First-principles data

When ScHfCu4 (space group P4/mmm) is calculated with r²SCAN, the phonon-limited resistivity at 300 K is 28.0 μΩ cm. We ran PBEsol on WC-type vanadium(III) nitride (remark: doubtful) and found that its phonon-limited resistivity at 300 K is 19.0 μΩ cm. When VN (Fm-3m) is measured, the resistivity is 85.9 μΩ cm. We ran PBEsol on rhombohedral Ba2NiGe (space group R3m) and found that its phonon-limited resistivity at 300 K is 64.8 μΩ cm. When cubic NbTa2Mo (space group Fm-3m) (same cell size and shape as NbW2Mo) is calculated with PBEsol, the phonon-limited resistivity at 300 K is 7.7 μΩ cm. When Sc3Cu3SiGe2 (space group P-62m) is calculated with PBEsol (remark: doubtful), the phonon-limited resistivity at 300 K is 32.5 μΩ cm. When orthorhombic NbIrSi2 (space group Pmc21) is calculated with PBEsol, the phonon-limited resistivity at 300 K is 82.7 μΩ cm. We ran r²SCAN on trigonal Ni2Ga2Al (space group P-3m1) and found that its phonon-limited resistivity at 300 K is 6.0 μΩ cm. When tetragonal KNi2Se2 (space group I4/mmm) (pressure: 12 GPa) is calculated with PBEsol, the phonon-limited resistivity at 300 K is 73.4 μΩ cm. As measured, KNi2Se2 (I4/mmm) at ambient pressure has a resistivity of 350 μΩ cm (polycrystal, 295 K). We ran r²SCAN on Mg2Sc6BO (space group Fm-3m) (remark: doubtful) and found that its phonon-limited resistivity at 300 K is 228.2 μΩ cm. When orthorhombic ScAu4In (space group Cmmm) (same cell size and shape as YAu4In) is calculated with r²SCAN, the phonon-limited resistivity at 300 K is 23.5 μΩ cm. We ran PBEsol on tetragonal Nb2VRh (space group P4/mmm) and found that its phonon-limited resistivity at 300 K is 44.9 μΩ cm. When Mg2ScAg (space group F-43m) is calculated with PBEsol, the phonon-limited resistivity at 300 K is 19.9 μΩ cm. We ran r²SCAN on tetragonal Hf2RhNiCu2Al2 (space group P-4m2) and found that its phonon-limited resistivity at 300 K is 52.4 μΩ cm. We ran r²SCAN on RhAl3 (space group Pm-3n) and found that its phonon-limited resistivity at 300 K is 21.0 μΩ cm. We ran r²SCAN on SrCaAuAg (space group Amm2) and found that its phonon-limited resistivity at 300 K is 17.1 μΩ cm. When Nb2W2CN3 (space group P3m1) is calculated with PBEsol, the phonon-limited resistivity at 300 K is 14.8 μΩ cm.